Computed values

Hf₃NbRu₃Co (Amm2, #38) (using the Ti₃NbRu₃Co cell parameters) was studied in DFT (r2SCAN), where its average nearest-neighbor distance ⟨d_NN⟩ equals 2.645 Å and its first-shell ⟨d⟩ at the Hf site equals 2.806 Å.
Ga₂SeS (R3m, #160) (+1% equibiaxial strain in (0001)) was studied in r²SCAN+D3(BJ) (remark: without LO-TO splitting), where its highest phonon wavenumber at q = 0 (without LO–TO splitting) equals 336 cm-1. When unstrained GaSe0.5S0.5 (alloy, layered hexagonal, P63/mmc) is measured, the highest zone-centre phonon is 340 cm⁻¹ (Raman spectroscopy).
Within DFT (PBEsol), Ta (elemental tantalum) (Pm3̄n, #223) is found to have a volume of 18.1 Å³/atom. As measured, Ta (P-421m) has a volume of 18.44 Å³/atom (295 K, diffraction).
Within DFT (r2SCAN), CaMgTi₄O₈ (Amm2, #38) is found to have a calculated energy gap of 0.00 eV.
U₂PtC₂ (I4/mmm, #139) was studied in DFT (PBEsol), where its volume equals 15.0 Å³/atom.
Within DFT (r2SCAN), In4Ga2N3As3 (P-4m2) is found to have a density of states within about 0.4 eV of the Fermi energy of 0.145 states/eV per atom, an arithmetic mean of the Voigt and Reuss shear moduli of 34.02 GPa, a polycrystalline Young's modulus (Hill) of 90.89 GPa, an elastic modulus C11 of 135.8 GPa, an elastic modulus C12 of 68.88 GPa and an elastic modulus C13 of 73.92 GPa.
ZnPd₃ (P6₃/mmc, #194) was studied in DFT-LDA, where its density of states within about 0.2 eV of the Fermi energy equals 1.097 states/eV per atom.
BaSi₇P₁₀ (P1, #1) was studied in PBE0, where its calculated direct band gap equals 2.148 eV.
HfCo₂Sn (P4₂/mmc, #131) was studied in DFT (PBEsol), where its calculated density equals 11.60 g/cm3, its average nearest-neighbor distance ⟨d_NN⟩ equals 2.666 Å, its unit cell dimension a equals 6.181 Å and its lattice constant c equals 6.220 Å. In the lab, HfCo2Sn (AlCu2Mn type, Fm-3m) shows a density of 11.56 g/cm³ (X-ray density).
V₄CrRu (P4/mmm, #123) was studied in MACE-MPA-0 (machine-learned potential), where its enthalpy of formation equals -0.22 eV per atom.
Within DFT (r2SCAN), Ba₄NiTaO₈ (Cmmm, #65) is found to have a maximum local spin moment of 1.004 μ_B.
cubic perovskite SrNbO₃ (at 10 GPa) was studied in MS0, where its calculated energy gap equals 0.00 eV.
Within hybrid DFT (HSE06), Cs₂Rb₂HgSb₂ (R3̄m, #166) is found to have a calculated energy gap of 1.25 eV.
BaIn₂B₂O₇ (Cmcm, #63) was studied in SevenNet-l3i5 (machine-learned potential), where its volume equals 14.8 Å³/atom.
Within hybrid DFT (HSE06), Sb₂S₃ (diantimony trisulfide) (R3̄c, #167) is found to have a strong-absorption onset (α = 10 μm⁻¹) of 2.591 eV, a R(589 nm) of 27.17 %, a real part of the complex refractive index at 589 nm of 3.178, an imaginary refractive index (589 nm) of 0.009, a real part of the complex refractive index at 193 nm of 1.651 and an imaginary refractive index (193 nm) of 2.175. As measured, Sb2S3 (amorphous) has a refractive index of 3.148 (at 633 nm, ellipsometry).
Within r²SCAN+rVV10, MgZrRhIn (F4̄3m, #216) is found to have a volume of 17.8 Å³/atom.
Ru₄Co₂MnNi (Amm2, #38) was studied in DFT (PBEsol), where its K_0 equals 298 GPa.
WSi₂ (tungsten silicide) (Pnma, #62) was studied in MS0, where its R(589 nm) equals 44.22 %, its real part of the complex refractive index at 589 nm equals 4.795, its imaginary refractive index (589 nm) equals 0.895, its real part of the complex refractive index at 193 nm equals 2.740 and its imaginary refractive index (193 nm) equals 3.749. In experiments on WSi2 (C11b, I4/mmm), the refractive index is 1.159 (single crystal, at 193.7 nm, in the basal plane, reflectivity and ellipsometry).
Within SevenNet-l3i5 (machine-learned potential), Cu6PNbS8 (P-4m2) is found to have a lowest q = 0 optical phonon frequency ν_opt (minus sign if imaginary) of 38.87 cm-1.
Ti5Ga3 (Cmmm) was studied in DFT (r2SCAN), where its K_0 equals 125 GPa.
CsScSe₂ (C2/c, #15) was studied in DFT (r2SCAN), where its volume equals 39.3 Å³/atom.
Li₂HgSiSe₄ (Pmn2₁, #31) was studied in hybrid DFT (HSE06), where its calculated energy gap equals 2.38 eV.
CaLaNi₂Si₄ (Amm2, #38) was studied in optB88-vdW, where its enthalpy of formation equals -0.68 eV per atom.
Within DFT (r2SCAN), Zr2In2C (R-3m) is found to have a volume of 20.2 Å³/atom.